Crystal	Space group	Method	Result	experiment
Ti4Al3C2	P3m1, no. 156	r2SCAN	heat of formation -0.59 eV per atom	-
CsCl-type RbI	Pm-3m	the RPA on the volume (on PBEsol's orbitals)	V_0 (RPA) 41.90 Å3/atom	RbI (Fm-3m): volume 49.21 Å³/atom (diffraction)
EuAsO4	Cmcm, no. 63	r2SCAN	crystallographic density D_x 5.44 g/cm3; formation energy with respect to competing phases 87 meV atom⁻¹; cohesive energy 4.95 eV per atom	-
baddeleyite-type NbON	-	G₀W₀@r2SCAN	minimum over k of E_c(k) − E_v(k) in r2SCAN-based G0W0 2.65 eV; difference between the direct and fundamental band gaps (G0W0 from r2SCAN) 0.17 eV	NbON (P21/c): optical gap 2.1 eV (at an unstated temperature, on a film)
Co3SeS5	Pmn21	r2SCAN	atomic volume 14.9 Å3/atom	-
TlAgCdSe2	P21/m, no. 11	r2SCAN+rVV10	atomic volume 26.4 Å3/atom	-
Eu2AlTaO6	R-3, no. 148	PBE	atomic volume 12.0 Å3/atom	-
MnMoO(PO4)	C2/c	r2SCAN+U	largest site-resolved magnetic moment 4.15 Bohr magnetons; μ_0M 0.24 T; energetic preference for ferromagnetism over the lowest-lying alternative ordering -147.9 meV per magnetic atom	-
Y2Ir6P	R-3m	r2SCAN	crystallographic density D_x 14.59 g/cm3; cohesive energy 6.65 eV per atom; density of states at the Fermi level 0.84 per eV per atom	-
GaAlO3	P63/mmc, no. 194	HSE06	theoretical direct band gap 5.10 eV; crystallographic density D_x 5.07 g/cm3; formation energy with respect to competing phases 52 meV atom⁻¹	GaAlO3 (alloy, R-3c): band gap 6.45 eV (film, XPS energy-loss onset)
AgPO3	R3, no. 146	PBE	atomic volume 23.9 Å3/atom	AgPO3 (P21/c): volume 13.11 Å³/atom (diffraction)
Ag5V2Se8	P-42m, no. 111	PBEsol	magnetic moment 0.00 μB per atom	-
LaMn3Ni2	P6/mmm, no. 191	r2SCAN	heat of formation -0.16 eV per atom	-
Ni2CoTe2	C2, no. 5	r2SCAN	atomic volume 17.9 Å3/atom	-
Ta3Ni4Ir3Pt2	C2/m, no. 12	r2SCAN	crystallographic density D_x 17.40 g/cm3; formation energy with respect to competing phases 31 meV atom⁻¹; cohesive energy 6.82 eV per atom; density of states at the Fermi level 0.33 per eV per atom	-
RbRuIO6	Imma, no. 74	r2SCAN	magnetic moment 0.00 μB per atom	-